{"compound": "Ca4Te3S", "space_group": "R3m", "method": "r²SCAN+rVV10", "heat of formation [eV atom⁻¹]": -1.7}
{"compound": "Ca2Ti3O8", "space_group": "C2/m", "method": "r²SCAN+U+rVV10", "density ρ [g/cc]": 3.67, "signed distance to the hull of all other phases (positive above) [meV per atom]": 18}
{"compound": "LaHfN2", "space_group": "R-3m", "method": "r2SCAN", "bulk modulus K [GPa]": 195}
{"compound": "Zr4Ag2O", "space_group": "Fd-3m", "method": "r2SCAN", "bulk modulus K [GPa]": 140}
{"compound": "Ag2ZrTe3", "space_group": "C2/m", "method": "r²SCAN+rVV10", "average volume per atom [Å3/atom]": 28}
{"compound": "YSi3", "space_group": "I4/mmm", "method": "r2SCAN", "ρph(300 K) along the best-conducting direction (r2SCAN, SOC-corrected where applicable) [micro-ohm cm]": 35.40}
{"compound": "Sr2GeS4", "space_group": "Ama2", "method": "r2SCAN", "magnetic moment [Bohr magnetons per atom]": 0.0}
{"compound": "ThOTe", "space_group": "P4/nmm", "method": "AMSET without the carriers' screening of phonons (r²SCAN's bands fitted to HSE06's, with spin-orbit coupling)", "AMSET hole drift mobility at T = 600 K [cm²/Vs]": 52, "(S²σ)_max for hole doping (AMSET, T = 600 K) [μW/(cm K²)]": 5.2, "thermoelectric power from AMSET for 10¹⁹ holes/cm³ at 600 K [μV/K]": 187, "p-type zT_max at 600 K for an assumed κ_lat": 0.23, "hole drift mobility along the second-best axis at T = 600 K from AMSET [cm²/Vs]": 68, "1/τ_POP (holes, pure crystal, 600 K) [per ps]": 117.6}
{"compound": "Na2CuP", "space_group": "Cmcm", "method": "r2SCAN", "density ρ [g/cc]": 3.02, "signed distance to the hull of all other phases (positive above) [meV per atom]": -38, "E_coh [eV atom⁻¹]": 2.84}
{"compound": "CuZn2AlS4", "space_group": "I-42m", "system": "temperature: 300, carriers: electrons, doping: 19", "method": "r²SCAN's bands with HSE06's correction to the gap (without spin-orbit coupling)", "calculated E_CBM − E_VBM of the bands used [eV]": 3.14}
{"compound": "defect chalcopyrite CdAl2Se4", "method": "r2SCAN", "bulk modulus K [GPa]": 39, "experiment": "bulk modulus = 52.1 GPa (at room temperature, by high-pressure x-ray diffraction)"}
{"compound": "ScIn3S6", "space_group": "R3", "method": "r²SCAN+rVV10", "interband spacing to the next-higher band at the electron band edge [eV]": 1.38, "smallest energy separation to the next band among states near the valence band maximum [eV]": 0.03, "hole effective mass in the lightest direction [m_0]": 1.38, "highest hole effective mass in any crystal direction [m_0]": 1.38, "magnitude of the exchange splitting of the valence band edge [eV]": 0.00, "splitting between the top two valence bands at the VBM [eV]": 0.21}